DFT results

cubic Ga4ZnMgO8 (F-43m) was studied in GFN1-xTB (tight binding), where its bulk modulus equals 97 GPa.
Experiment gives BaTiO3 (Pm-3m) a bulk modulus of 200 GPa (cubic perovskite). cubic BaTiO3 (Pm-3m) was studied in PBEsol, where its bulk modulus equals 180 GPa.
Measurements on C (Fd-3m) find a bulk modulus of 440 GPa (diamond). Within rVV10, cubic carbon (C) (Fd-3m) is found to have a bulk modulus of 427 GPa.
Within PET-OMat-S+D3(BJ) (machine-learned potential), monoclinic Cu4SiCS6 (C2) is found to have a bulk modulus of 62 GPa.
YScAl2O6 (P21/c) was studied in MACE-MPA-0 (machine-learned potential), where its bulk modulus equals 112 GPa.
TiTaRu2 (Fm-3m) was studied in PBEsol, where its bulk modulus equals 255 GPa.
Within SevenNet-0 (machine-learned potential), PbGe7 (P3m1) is found to have a bulk modulus of 39 GPa.
trigonal ZrW3S3Se5 (P3m1) was studied in GFN1-xTB (tight binding), where its bulk modulus equals 55 GPa.
When HfN (Fm-3m) is measured, the bulk modulus is 260 GPa. B3 hafnium nitride was studied in RPBE, where its bulk modulus equals 190 GPa.
BiNbO4 (Cmmm) was studied in PBEsol, where its bulk modulus equals 164 GPa.
In experiments on TaC (Fm-3m), the bulk modulus is 330 GPa (298 K, isothermal). zinc-blende tantalum carbide was studied in r2SCAN, where its bulk modulus equals 237 GPa.
Within SevenNet-0 (machine-learned potential), monoclinic Ni8GeSi7 (Pm) is found to have a bulk modulus of 161 GPa.
Within SevenNet-0 (machine-learned potential), cubic CdLi6Cl8 (Fm-3m) is found to have a bulk modulus of 30 GPa.
When CaO (Fm-3m) is measured, the bulk modulus is 112 GPa (300 K, adiabatic). calcium oxide (CaO) was studied in PBE, where its bulk modulus equals 110 GPa.
Within PBE, half-Heusler FeTaSb is found to have a bulk modulus of 174 GPa.
Within PET-MAD-S 1.6 (machine-learned potential), monoclinic MoW3GeSi7 (Cm) is found to have a bulk modulus of 196 GPa.
Within r2SCAN, rhombohedral SiGe (R-3m) is found to have a bulk modulus of 85 GPa.
Measurements on Ru (P63/mmc) find a bulk modulus of 314 GPa (single crystal, 295 K). cubic ruthenium (Ru) (Fm-3m) was studied in PBEsol, where its bulk modulus equals 344 GPa.
Within PBE+D3(BJ), InGaAlP3 (Imm2) is found to have a bulk modulus of 78 GPa.
Measurements on ZrN (Fm-3m) find a bulk modulus of 216 GPa (single crystal, from measured single-crystal elastic constants). Within MACE-MPA-0 (machine-learned potential), hexagonal zirconium nitride (ZrN) (P6_3/mmc) is found to have a bulk modulus of 226 GPa.
Within MACE-MPA-0 (machine-learned potential), hexagonal CoMoGe (P-62m) is found to have a bulk modulus of 217 GPa.
tetragonal CdMgTe2 (I-42d) was studied in PBEsol, where its bulk modulus equals 39 GPa.
Within PET-OMat-S (machine-learned potential), monoclinic CrAuO2 (C2/m) (remark: doubtful: it relaxed to a cell whose proportions differ from the given one's by over 8%) is found to have a bulk modulus of 152 GPa.
Within r2SCAN, cubic AuPd (Pm-3m) is found to have a bulk modulus of 164 GPa.
Within r2SCAN, InGa2N3 (Imm2) is found to have a bulk modulus of 175 GPa.
When TiSnO3 (R-3) is measured, the bulk modulus is 23 GPa (synchrotron powder diffraction in a diamond anvil cell to 19 GPa). cubic TiSnO3 was studied in LDA, where its bulk modulus equals 205 GPa.
Within SevenNet-l3i5 (machine-learned potential), orthorhombic Ti3HfSi8 (C222) is found to have a bulk modulus of 153 GPa.
In the lab, W (Im-3m) shows a bulk modulus of 310.6 GPa (single crystal, 298 K, ultrasonic pulse superposition). tungsten (W) was studied in PBE, where its bulk modulus equals 305 GPa.
Within PET-MAD-S 1.6 (machine-learned potential), orthorhombic Pb5Ge2Si5 (Pmm2) is found to have a bulk modulus of 53 GPa.
trigonal Al3N2P (P3m1) was studied in PET-OMat-S (machine-learned potential), where its bulk modulus equals 129 GPa.
hexagonal Mg10CdCa (P6/mmm) was studied in PET-OMAD-S (machine-learned potential), where its bulk modulus equals 30 GPa.
Al2AsP (R-3m) was studied in MACE-MPA-0 (machine-learned potential), where its bulk modulus equals 93 GPa.